Computed values

When Ti3CN2 (#11) (ε_biax = -2% in the (001) plane) is calculated with PBE, the cell volume per atom is 9.5 Å^3/atom.
When fluorite HfH2 is calculated with PBE, the cell volume per atom is 8.8 Å^3/atom. Experimentally, HfH2 (I4/mmm) has a volume of 8.79 Å³/atom (diffraction).
We ran SevenNet-l3i5 (machine-learned potential) on KLaZr2O6 (#121) (ε_biax = -2.4% in the (001) plane) and found that its cell volume per atom is 13.9 Å^3/atom.
We ran PBE+D3(BJ) on ZrGeTe4 (Cmc21) (-1.2% uniaxial strain along [001]) and found that its cell volume per atom is 27.9 Å^3/atom. Experimentally, unstrained ZrGeTe4 (Cmc21) has a volume of 29.04 Å³/atom (150 K, diffraction).
We ran LDA on ordered Ge0.75Sn0.25 (#115) (ε_[110] = -2.4%, uniaxial) and found that its cell volume per atom is 24.3 Å^3/atom.
When TaW2Mo2C5 (#187) (P-6m2 configuration, 7% heteroatomic pairs) is calculated with PET-MAD-S 1.6 (machine-learned potential), the cell volume per atom is 10.7 Å^3/atom.
We ran SevenNet-0 (machine-learned potential) on In2GaAlAs4 (#8) and found that its cell volume per atom is 26.7 Å^3/atom.
When Ge3Si (Pmn21) (+0.75% uniaxial strain along [001]) is calculated with MACE-MPA-0 (machine-learned potential), the cell volume per atom is 22.7 Å^3/atom.
We ran MACE-MPA-0+D3(BJ) (machine-learned potential) on BaSrZr2O6 (#225) and found that its cell volume per atom is 14.9 Å^3/atom.
We ran PET-OMAD-S (machine-learned potential) on Sn3Si2C3 (#38) and found that its cell volume per atom is 17.6 Å^3/atom.
When MgZn5O6 (#156) (ε_[1-100] = -2%, uniaxial) is calculated with rigid-ion Morse (force field), the cell volume per atom is 11.7 Å^3/atom.
We ran SevenNet-l3i5 (machine-learned potential) on Ti3MoCo8 (#160) and found that its cell volume per atom is 12.2 Å^3/atom.
We ran BLYP on ordered Sn0.25Si0.75O2 (#71) and found that its cell volume per atom is 9.4 Å^3/atom.
When Nb4Co7Cu (#10) (ε_[001] = +1.5%, uniaxial) is calculated with SevenNet-0 (machine-learned potential), the cell volume per atom is 12.9 Å^3/atom.
We ran PET-OMAD-S+D3(BJ) (machine-learned potential) on ZrOS (#115) (remark: doubtful: it relaxed to a cell whose proportions differ from the given one's by over 8%) and found that its cell volume per atom is 17.5 Å^3/atom. Experiment gives ZrOS (P213) a volume of 15.40 Å³/atom (diffraction).
When Ta2VN3 (#174) (ε_biax = -2.25% in the (0001) plane) is calculated with LAK, the cell volume per atom is 10.6 Å^3/atom.
We ran SevenNet-l3i5 (machine-learned potential) on TiZr2Si (#166) (remark: not the ground state) and found that its cell volume per atom is 18.4 Å^3/atom.
When rock-salt YTe (Fm-3m) is calculated with PBEsol, the cell volume per atom is 28.0 Å^3/atom. Measurements on YTe (Fm-3m) find a volume of 28.30 Å³/atom (diffraction).
We ran PET-MAD-S 1.6 (machine-learned potential) on Mg2AsTe2 (P63/mmc) (at 3 GPa) (remark: doubtful: it relaxed to a cell whose proportions differ from the given one's by over 8%) and found that its cell volume per atom is 23.9 Å^3/atom.
We ran PBE on Ga4NPAs2 (#8) and found that its cell volume per atom is 19.6 Å^3/atom.
We ran PBEsol on Cd4S2SeTe (#156) and found that its cell volume per atom is 27.9 Å^3/atom.
We ran PBE on CoNi2Si6 (#71) and found that its cell volume per atom is 13.1 Å^3/atom.
We ran rev-vdW-DF2 on hexagonal GaTe (P63/mmc) and found that its cell volume per atom is 30.8 Å^3/atom. As measured, GaTe (C2/m) has a volume of 29.94 Å³/atom (diffraction).
We ran PBE on Ir3Ga (#194) and found that its cell volume per atom is 14.6 Å^3/atom.